Simulation summary

Compound; Space group; System; Method; Remark; Result; observed
Sn₈CuPd; C222; -; PBE; -; formation energy -0.1 eV/atom; -
CaZn5O6; R3; -; rigid-ion Morse (force field); -; "elastic constant C44 41.35 GPa; Poisson's ratio (Hill average) 0.380; longitudinal speed of sound in a polycrystal 5.805 km/s; transverse speed of sound in a polycrystal 2.551 km/s; elastic Debye temperature 370.4 K"; -
Co₃Ti₃Ge₂Si; P-6; under uniaxial strain of +2.4% in the [1-100] direction; PBEsol; -; "density of states within about 0.2 eV of the Fermi level 0.824 states/eV per atom; energy relative to the unstrained cell 5.125 meV/atom; uniaxial stress, positive in tension 5.015 GPa"; -
HfSnO4; R-3m; at 20 GPa; PBEsol; -; calculated smallest direct gap 3.022 eV; -
ZrMoSe₄; -; nanosheet, cell parameters taken from MoReSe₄; LDA (VWN); -; density of states within about 0.2 eV of the Fermi level 0.681 states/eV per atom; -
VNb₃C₂; P3m1; -; PBEsol; -; calculated band gap 0.0 eV; -
L12 Ni₃Si; -; -; PBEsol; -; "Poisson's ratio (Hill average) 0.288; longitudinal speed of sound in a polycrystal 6.961 km/s; transverse speed of sound in a polycrystal 3.799 km/s; elastic Debye temperature 578.4 K"; -
Zr₂HfN₃; Immm; -; r2SCAN+rVV10; doubtful: it includes the strain energy of another functional's geometry; formation energy -2.1 eV/atom; -
InAl₃N₄; Pm-3m; -; LDA; -; calculated smallest direct gap 3.067 eV; -
BaSi₂; I4₁/amd; -; PBE; -; density of states within about 0.2 eV of the Fermi level 0.328 states/eV per atom; -
CoIr₃Rb₆O₁₂; R-3; -; r2SCAN; -; net magnetic moment 0.0 μB/atom; -
Co₂TiZrAs₂; P-4m2; -; LDA; -; elastic Debye temperature 482.0 K; -
GaInSeTe; -; nanosheet, +2.4% in-plane biaxial strain; SCAN; doubtful; ionization energy 5.4 eV; -
cubic double perovskite WMgSr₂O₆; -; -; r2SCAN; -; volume 12 Å³/atom; -
face-centered cubic Au; -; -; r2SCAN; -; "density of states within about 0.2 eV of the Fermi level 0.272 states/eV per atom; mean Fermi velocity 14.16 10⁵ m/s; shear modulus (Hill average) 18.29 GPa; Young's modulus (Hill average) 52.78 GPa; elastic constant C11 169.1 GPa; elastic constant C12 147.4 GPa"; shear modulus 27 GPa (polycrystal, pure, annealed), Young's modulus 80 GPa (fcc, 293 K), C11 192.3 GPa (fcc, 298 K), C12 157 GPa (fcc, single crystal, 298 K)
Ba2CaNb3O9; Cmmm; -1% uniaxial strain along [100]; PBE; -; calculated band gap 0.0 eV; -
w-AlN; -; (0001)-plane biaxial strain: +1.2%; PBEsol; without LO-TO splitting; highest zone-center phonon frequency 703 cm-1; AlN (F-43m): highest zone-centre phonon 646 cm⁻¹ (film, infrared spectroscopic ellipsometry)
CuH₄BiO₄; P2/m; -; PBE; doubtful; density of states within about 0.2 eV of the Fermi level 0.127 states/eV per atom; -
Pb2Si3; Cm; -; PBEsol; -; formation energy 0.4 eV/atom; -
In₃B₅N₈; Pmm2; -; PBE0@PBE; -; calculated smallest direct gap 2.225 eV; -
VTl₃Se₄; I-43m; -; PET-OMat-S (machine-learned potential); -; volume 31 Å³/atom; -
MoW₃Se₁₂; P4/mmm; -; PET-MAD-S 1.6 (machine-learned potential); -; lowest optical phonon at the zone centre (negative if imaginary) -69.55 cm⁻¹; -
CaEu₄O₅; I4/m; -; PBE+U; -; volume 17 Å³/atom; -
Zn₅Mg₃O₈; P3m1; P3m1 atomic arrangement with 38% mixed pairs; PBE+D3(BJ); doubtful: it includes the strain energy of another functional's geometry; energy relative to the P3m1 order with 12% unlike pairs -2.973 meV/atom; -
Mo₂SSe₃; P-3m1; -; GFN1-xTB (tight binding); doubtful: it relaxed to a cell whose proportions differ from the given one's by over 8%; hole mass (harmonic mean over directions) 1.091 m_e; -
Cr₃KO₈; C2/m; under uniaxial strain of +1% in the [001] direction; PBEsol; -; net magnetic moment 0.2 μB/atom; -
AlGa₂ScN₄; P-42m; -; r2SCAN; -; "hole mass (harmonic mean over directions) 1.610 m_e; shear modulus (Hill average) 81.07 GPa; Young's modulus (Hill average) 211.9 GPa; elastic constant C11 250.5 GPa; elastic constant C12 152.7 GPa"; -
In₂Au; P-3m1; -; AM05; -; "density of states within about 0.2 eV of the Fermi level 0.348 states/eV per atom; mean Fermi velocity 11.21 10⁵ m/s"; -
vacancy-ordered double perovskite Cs2SnCl6; Fm-3m; -2% biaxial strain in the (001) plane; PBEsol; -; volume 30 Å³/atom; unstrained Cs2SnCl6 (Fm-3m): volume 30.77 Å³/atom (diffraction)
RuNiTi2; P4/mmm; at 6 GPa; revPBE; -; volume 14 Å³/atom; -
WO3; Pm-3m; +1.5% biaxial strain in the (110) plane, other dimensions held; rVV10; -; "energy relative to the unstrained cell 8.995 meV/atom; mean in-plane stress, positive in tension 7.525 GPa"; -
ZnCu₂Ni; P4/mmm; P = 1.5 GPa; PBEsol; -; change in volume -0.870 %; -